AlGa3O6 in Cm / GFN1-xTB (tight binding) / cell volume per atom 11.1 Å^3/atom
NaLaHfPbO6 in F-43m, No. 216 / PBEsol / calculated electronic band gap 2.76 eV
TiMo2WTe8 in Pmm2, -1.5% biaxial strain in the (010) plane / rev-vdW-DF2 / longest W–X distance (X = first-shell neighbor) 2.744 angstrom / lattice strain Δd/d_0 of the (010) planes 1.310 %
rock-salt TiN in Fm-3m / PBE / bulk modulus B 278 GPa [expt.: bulk modulus 318 GPa (rock-salt)]
ordered Zr0.5Ti0.5Si0.5Ge0.5 in Pmmm, No. 47, +2% uniaxial strain along [001] / PBE / cell volume per atom 17.4 Å^3/atom
AlPtCu2 in P2/m, No. 10 / PBEsol / electronic density of states near the Fermi level (within about 0.2 eV) 0.336 states/eV per atom / Fermi velocity averaged over the Fermi surface 6.633 10⁵ m/s
rock-salt aluminum nitride / PBE+D3 / mean electronic dielectric constant ε_∞ 5.129 / directionally averaged long-wavelength refractive index 2.265 / Δn (n_e − n_o) 0.000 [expt.: AlN (P63mc): electronic permittivity 4.6, refractive index 2.043 (extrapolated to infinite wavelength)]
Na3SbAs2Cl2 in Fmm2, No. 42, at 3 GPa / PBEsol / longest Na–X distance (X = first-shell neighbor) 3.369 angstrom / ΔV/V_0 -9.047 %
NbSnS4, sheet / r²SCAN / workfunction 5.63 eV
Pd6AlBi in P4/mmm, -1.5% uniaxial strain along [001] / PBEsol / strain-induced change in total energy 1.254 meV atom⁻¹ / uniaxial normal stress (compression negative) -1.740 GPa
CaCdF4 in P4/mmm, No. 123 / LDA / average electron effective mass 0.49 m₀
eta-Fe5Si3, -1.2% biaxial strain in the (0001) plane / r²SCAN / electronic density of states near the Fermi level (within about 0.4 eV) 0.631 states/eV per atom / spin polarization near the Fermi level -53.59 % / largest single-site spin moment (m_max) 2.130 μ_B [expt.: unstrained Fe5Si3 (D8_8 (Mn5Si3 type), P63/mcm): ordered moment 1.55 μB (for Fe, 0 K, 6g site)]
HfVMoN3 in P3m1, at 4.5 GPa / LDA / calculated E_g (direct) 0.234 eV
WNbCN in R3m, No. 160 / r²SCAN / calculated electronic band gap 0.00 eV
ordered CdS0.5Se0.5, 2D sheet / PBE (remark: doubtful: the gap is so narrow that the bands may be inverted) / average electron effective mass 0.43 m₀
HfTiSi4 in Amm2, +0.75% uniaxial strain along [100] / PBE / electronic density of states near the Fermi level (within about 0.2 eV) 0.238 states/eV per atom / strain-induced change in total energy 0.618 meV atom⁻¹ / uniaxial normal stress (compression negative) 1.798 GPa
Pb2HfTaO6 in P4/mmm / r²SCAN / electronic density of states near the Fermi level (within about 0.2 eV) 0.327 states/eV per atom
cubic strontium titanate / GW (G0W0@PBE) / calculated E_g (direct) 3.767 eV [expt.: smallest direct gap 3.75 eV (cubic perovskite, Γ-Γ)]
MgGeN2 in R3m / PET-OMat-S (machine-learned potential) / C44 55.80 GPa / Hill-averaged Poisson ratio 0.265 / longitudinal sound velocity v_l (polycrystalline) 7.204 km s⁻¹ / transverse wave speed c_T in a polycrystalline solid 4.077 km s⁻¹ / Debye temperature Θ_D from the average sound velocity 584.4 K
ordered Ba0.5Sr0.5TiO3 in Pmm2, No. 25 / PBEsol0 / calculated electronic band gap 4.02 eV [expt.: Ba0.5Sr0.5TiO3 (alloy, Pm-3m): optical gap 3.96 eV (film)]
RbO3Cl in R3m, No. 160 / HSE06@PBE / calculated electronic band gap 7.05 eV
wurtzite MgO in P63mc, +1.6% uniaxial strain along [11-20] / PBEsol (remark: without LO-TO splitting) / maximum zone-center phonon frequency (no LO-TO splitting) 533 cm^-1 [expt.: unstrained MgO (rocksalt, Fm-3m): highest zone-centre phonon 396 cm⁻¹ (single crystal, 300 K, infrared spectroscopic ellipsometry)]
inverse Heusler Mn2CoGe in F-43m, +0.5% uniaxial strain along [001] / PBEsol (remark: doubtful) / cell volume per atom 11.3 Å^3/atom
Sc6FeTe2 in P-62m, No. 189 / r²SCAN / cell volume per atom 21.7 Å^3/atom